Calculated properties

* InSc$_{2}$N$_{3}$ (space group Pmmn): r2SCAN V/N 11.8 Å³/atom
* Al$_{2}$Ga$_{2}$Ca (space group P4/nmm): PBEsol V/N 20.1 Å³/atom; vs expt.: Al2Ga2Ca (I4/mmm): volume 20.16 Å³/atom (diffraction)
* Mg4Pt2PdAu (space group R-3m): EAM (force field) V/N 18.1 Å³/atom
* CuCaBaN (space group Cmcm): PBEsol V/N 22.4 Å³/atom
* ordered Sc$_{2}$Se$_{1.5}$S$_{0.5}$Te (space group Cm): rVV10 V/N 25.6 Å³/atom
* AlNiRh (space group Fmmm): PBEsol V/N 14.8 Å³/atom
* LiFeO2 (space group Cmcm): PBEsol (remark: doubtful) V/N 9.1 Å³/atom
* LaMg$_{5}$Ba$_{4}$ (space group P4/mmm): SevenNet-0 (machine-learned potential) V/N 39.4 Å³/atom
* TlYMg (space group P$\bar{6}$2m): SevenNet-0 (machine-learned potential) V/N 25.9 Å³/atom; vs expt.: volume 24.92 Å³/atom (diffraction)
* Ga$_{2}$Co$_{3}$Fe (space group P4/mmm): PET-OMat-S (machine-learned potential) V/N 11.9 Å³/atom
* CuV$_{2}$Ti$_{2}$ (space group Fmmm): PBEsol V/N 14.0 Å³/atom
* Al$_{5}$Ti$_{4}$ (space group I4/mmm): r2SCAN V/N 16.0 Å³/atom
* U$_{3}$HfN$_{4}$ (space group Pm$\bar{3}$m): PBEsol V/N 13.3 Å³/atom
* Sn$_{2}$Cu$_{2}$InYS$_{6}$ (space group C2): optB88-vdW V/N 21.4 Å³/atom
* W$_{12}$Al$_{2}$Nb (space group I4/m): HSE06 V/N 15.8 Å³/atom
* Rb2Na2MgCd3Bi4 (space group Fmm2): PBEsol V/N 33.0 Å³/atom